First-principles data

In the lab, Zn3MgTe4 (alloy, F-43m) shows a band gap of 2.4 eV (UV-vis-NIR transmittance). HSE06 hybrid DFT predicts that Zn3MgTe4 [Amm2, No. 38] has a calculated band gap of 2.2 eV.
rVV10 gives HfGe3S2Se6 [Pm, No. 6] a wavenumber of the lowest-lying optical phonon at the Brillouin zone centre (negative if imaginary) of 18.35 1/cm.
PET-OMAD-S+D3(BJ) (machine-learned potential) predicts that Zn2Cd3STe4 [R3m, No. 160] has a bulk modulus B of 51 GPa.
DFT (PBEsol) gives CuMn2Ge [P4/mmm, No. 123] (remark: without LO-TO splitting) a highest phonon wavenumber at q = 0 (without LO–TO splitting) of 293 1/cm.
WC gives InKS2 [I-4m2, No. 119] a calculated band gap of 1.4 eV.
DFT (PBEsol) gives ZnSr2BaSi2O8 [P-3m1, No. 164] (-0.75% biaxial strain in the (11-20) plane) (remark: without LO-TO splitting) a highest phonon wavenumber at q = 0 (without LO–TO splitting) of 1003 1/cm.
HSE06 hybrid DFT gives PtRh4 [I4/m, No. 87] a volume of 14 Å3/atom.
DFT (PBEsol) gives Al4PAs3 [Pmm2, No. 25] (-1.5% uniaxial strain along [001]) a strain energy of 1.151 meV atom⁻¹ and a longitudinal stress in uniaxial tension (+) or compression (−) of -1.060 GPa.
HSE06 hybrid DFT predicts that Zn4MgS2Se3 [R3m, No. 160] has a volume of 22 Å3/atom.
r2SCAN meta-GGA predicts that HfBe5 [P6/mmm, No. 191] has a density of states within about 0.2 eV of the Fermi energy of 0.232 states/eV per atom, a direction-averaged Drude plasma frequency of 3.850 eV, a basal-plane Drude plasma energy ħω_p of 3.846 eV, an intraband plasma frequency ω_p (E ∥ c) of 3.858 eV, a mean ρ_0 × λ over crystal directions of 17.97 10⁻¹⁶ Ω m² and a basal-plane ρλ of 16.56 10⁻¹⁶ Ω m².
LAK predicts that SnGeTiO6 [P312, No. 149] has a calculated E_g^dir of 3.079 eV.
HSE06 hybrid DFT gives Lu6P3TeSe2 [C2/m] a calculated band gap of 0.0 eV.
GAM predicts that Si3Ge3N8 [Cc, No. 9] has an average high-frequency dielectric constant of 4.462 and a mean long-wavelength refractive index of 2.112.
r2SCAN meta-GGA gives L12 Pd3Ti (remark: without LO-TO splitting) a highest phonon wavenumber at q = 0 (without LO–TO splitting) of 214 1/cm.
HSE06 hybrid DFT predicts that NiZrSi [I4/mmm, No. 139] has a calculated band gap of 0.0 eV.
HSE06 hybrid DFT predicts that ZnBaO2 [P3121, No. 152] (-1% uniaxial strain along [1-100]) has a wavenumber of the lowest-lying optical phonon at the Brillouin zone centre (negative if imaginary) of 70.46 1/cm.